Q: What does HSE06 give for Ni6O7 (#2)?
A: The calculated minimum direct band gap is 2.14 eV, the crystal density is 6.25 g cm⁻³ and the E_compound − E_competing phases is 71 meV per atom.

Q: What does HSE06 give for Ca3BN3 (P4/mmm)?
A: The calculated minimum direct band gap is 1.34 eV.

Task: estimate the HSE06 result for HAsO3 (#14).
Answer: calculated minimum direct band gap 5.85 eV

Q: What does HSE06 give for Cl (Cmce)?
A: The calculated minimum direct band gap is 3.69 eV.

Task: estimate the HSE06 result for CsAlS2 (#140).
Answer: calculated minimum direct band gap 4.48 eV

Q: What does HSE06 give for MgBe2Se3 (#43)?
A: The calculated minimum direct band gap is 3.58 eV and the bandgap calculated with spin–orbit coupling (SOC) is 3.44 eV.

Task: estimate the HSE06 result for Li4Ca(BO3)2 (Pnnm).
Answer: calculated minimum direct band gap 6.69 eV

Q: What does HSE06 give for TaNbO4 (#12)?
A: The calculated minimum direct band gap is 1.15 eV.

Task: estimate the HSE06 result for Cu2B2Se3S (C2).
Answer: calculated minimum direct band gap 2.36 eV and bandgap calculated with spin–orbit coupling (SOC) 2.34 eV

Task: estimate the HSE06 result for spinel ZnIn2O4.
Answer: calculated minimum direct band gap 2.97 eV and bandgap calculated with spin–orbit coupling (SOC) 2.95 eV

Task: estimate the HSE06 result for Ca2PF (#166).
Answer: calculated minimum direct band gap 1.96 eV

Task: estimate the HSE06 result for CsSbO3 (R-3).
Answer: calculated minimum direct band gap 4.59 eV

Task: estimate the HSE06 result for CaY2Te4 (P2/m).
Answer: calculated minimum direct band gap 1.29 eV

Task: estimate the HSE06 result for InPS4 (I-4).
Answer: calculated minimum direct band gap 3.68 eV, crystal density 2.98 g cm⁻³ and E_compound − E_competing phases -16 meV per atom
As measured, it has a band gap of 3.44 eV and a density of 3.16 g/cm³ (tetragonal).

Q: What does r2SCANh give for orthorhombic BaGe2?
A: The calculated minimum direct band gap is 1.30 eV, the bandgap calculated with spin–orbit coupling (SOC) is 1.19 eV, the crystal density is 5.11 g cm⁻³ and the E_compound − E_competing phases is -70 meV per atom.
Experimentally, BaGe2 (Pnma) has a band gap of 1.0 eV (orthorhombic) and a density of 5.14 g/cm³ (orthorhombic BaSi2 type).

Task: estimate the HSE06 result for MgCdZn2Te4 (I-42m).
Answer: calculated minimum direct band gap 2.18 eV

Task: estimate the HSE06 result for GaSiO3 (#4).
Answer: calculated minimum direct band gap 3.36 eV

Task: estimate the HSE06 result for orthorhombic perovskite YScO3.
Answer: calculated minimum direct band gap 6.37 eV, bandgap calculated with spin–orbit coupling (SOC) 6.37 eV, crystal density 4.95 g cm⁻³ and E_compound − E_competing phases 30 meV per atom
Experiment gives it a density of 4.931 g/cm³ (perovskite, from unit-cell volume). Experiment gives YScO3 (amorphous) a band gap of 6.0 eV (film).

Q: What does HSE06 give for ScV2O6 (#8)?
A: The calculated minimum direct band gap is 2.15 eV, the crystal density is 3.29 g cm⁻³ and the E_compound − E_competing phases is 29 meV per atom.

Q: What does HSE06 give for Pb3Ga4O12 (P-1)?
A: The calculated minimum direct band gap is 1.57 eV.

Q: What does HSE06 give for Mg5SeS4 (#166)?
A: The calculated minimum direct band gap is 3.89 eV.

Task: estimate the HSE06 result for ScAlTe3 (Cmc21).
Answer: calculated minimum direct band gap 1.37 eV

Q: What does r2SCAN give for CdO (Fm-3m)?
A: The calculated minimum direct band gap is 1.46 eV.
In experiments on it, the smallest direct gap is 2.22 eV (polycrystal, optical, degenerate n-type, annealed at 800 C, Burstein shifted, photocurrent spectroscopy).

Task: estimate the HSE06 result for ZnIn2SnO6 (#146).
Answer: calculated minimum direct band gap 3.00 eV